Computed values

Ge₂SbAsTe₅ (No. 156), +0.8% isotropic strain within the (0001) plane
functional: LDA
remark: doubtful: the gap is so narrow that the bands may be crossed or inverted
calculated lowest direct band-gap energy E_dir: 0.251 eV

hexagonal germanium dioxide
functional: HSE06@PBE
calculated lowest direct band-gap energy E_dir: 5.131 eV
experiment: band gap = 6.6 eV (hexagonal, quartz type)

trirutile lithium hexafluorotitanate, -1.5% uniaxial strain parallel to [100]
functional: GGA-PBE
calculated lowest direct band-gap energy E_dir: 4.517 eV

Zr₃Se₂S₄ (No. 2), +1% isotropic strain within the (001) plane
functional: GGA-PBEsol
calculated lowest direct band-gap energy E_dir: 1.139 eV

scandium indium nitride (ScInN₂) (No. 123)
functional: r²SCAN
calculated lowest direct band-gap energy E_dir: 1.315 eV

tin cadmium oxide (SnCdO₂) (No. 99), lattice fixed to that of SnZnO₂
functional: LDA
calculated lowest direct band-gap energy E_dir: 0.896 eV

indium gallium aluminum phosphide (In₂GaAl₂P₅) (No. 8)
functional: mBJ
calculated lowest direct band-gap energy E_dir: 2.378 eV

zirconium hafnium oxide (ZrHfO₄) (No. 115), external pressure of 9 GPa
functional: HSE06@PBE
calculated lowest direct band-gap energy E_dir: 6.405 eV

γ-TaNO, +0.8% isotropic strain within the (001) plane
functional: rSCAN
calculated lowest direct band-gap energy E_dir: 2.814 eV
experiment: unstrained TaNO (C2/m): smallest direct gap = 2.59 eV (powder, optical)

ZrSi₅N₈ (No. 6)
functional: GFN1-xTB (tight binding)
calculated lowest direct band-gap energy E_dir: 1.600 eV

cadmium gallate (No. 9)
functional: mBJ
calculated lowest direct band-gap energy E_dir: 3.402 eV
experiment: CdGa2O4 (Fd-3m): band gap = 3.5 eV (powder, diffuse reflectance)

wurtzite SiGe
functional: GW (G0W0@PBE)
calculated lowest direct band-gap energy E_dir: 0.977 eV

cadmium magnesium zinc telluride (CdMg₂ZnTe₄) (No. 111), +1% uniaxial strain parallel to [100]
functional: HSE06@PBE
calculated lowest direct band-gap energy E_dir: 2.322 eV

AgHV₂O₆ (No. 146)
functional: GW (G0W0@PBE)
calculated lowest direct band-gap energy E_dir: 2.045 eV

fergusonite lutetium tantalate (No. 15)
functional: GGA-PBE
calculated lowest direct band-gap energy E_dir: 4.177 eV

sodium tantalum niobium oxide (Na₂TaNbO₆) (No. 225), +1% uniaxial strain parallel to [110]
functional: HSE06@PBE
calculated lowest direct band-gap energy E_dir: 3.765 eV

gamma-triphosphorus pentanitride, +2.4% isotropic strain within the (001) plane
functional: PBE0@PBE
calculated lowest direct band-gap energy E_dir: 4.921 eV

PtPdSe₂S₂, freestanding sheet
functional: GGA-PBE
calculated lowest direct band-gap energy E_dir: 1.444 eV

Sn₄S₇Te (No. 160), +2% isotropic strain within the (0001) plane
functional: LDA
remark: doubtful: the gap is so narrow that the bands may be crossed or inverted
calculated lowest direct band-gap energy E_dir: 0.163 eV

Sb2O5 (P21/c)
functional: r²SCAN
calculated lowest direct band-gap energy E_dir: 1.046 eV

calcium tin oxide (CaSnO₂), freestanding sheet, biaxial strain ε∥ = +1.6%
functional: HSE06@PBE
calculated lowest direct band-gap energy E_dir: 2.720 eV

Cs₂HF (No. 166), +2.4% uniaxial strain parallel to [0001]
functional: GGA-PBE
calculated lowest direct band-gap energy E_dir: 3.390 eV

strontium hafnium lead oxide (Sr₂HfPbO₆) (No. 83)
functional: r2SCANh
calculated lowest direct band-gap energy E_dir: 2.967 eV

perovskite barium stannate
functional: GW (G0W0@PBE)
calculated lowest direct band-gap energy E_dir: 2.778 eV
experiment: smallest direct gap = 3.1 eV (cubic perovskite, single crystal, optical transmission)

Si5Ge3 (P-43m), +2.4% biaxial strain in the (111) plane
functional: GFN1-xTB (tight binding)
calculated lowest direct band-gap energy E_dir: 0.171 eV

In3AlP4 (P-43m), -2.4% biaxial strain in the (001) plane
functional: PBE0@PBE
calculated lowest direct band-gap energy E_dir: 2.616 eV
experiment: In3AlP4 (alloy, P63mc): band gap = 2.05 eV (nanostructure, 300 K, cathodoluminescence)

hafnium zirconium tin oxide (HfZr₂SnO₈) (No. 82)
functional: LDA
calculated lowest direct band-gap energy E_dir: 3.796 eV

Zn₂SeTe (No. 156), external pressure of 4 GPa
functional: GGA-PBE
calculated lowest direct band-gap energy E_dir: 0.686 eV
experiment: ZnSe0.5Te0.5 (alloy, F-43m) at ambient pressure: band gap = 2.12 eV

InAlO3 (I4/mcm)
functional: HSE06@PBE
calculated lowest direct band-gap energy E_dir: 1.954 eV

Al₂AsSb (No. 160)
functional: HSE06@PBE
calculated lowest direct band-gap energy E_dir: 1.115 eV

CdZnSeS (Pmm2), -2% biaxial strain in the (001) plane
functional: PBE0+D4
calculated lowest direct band-gap energy E_dir: 2.524 eV
experiment: Cd0.5Zn0.5S0.5Se0.5 (wurtzite, P63mc): band gap = 2.45 eV (film, 300 K, optical transmission)

GeSiO4 (Fmmm)
functional: GGA-PBEsol
calculated lowest direct band-gap energy E_dir: 3.732 eV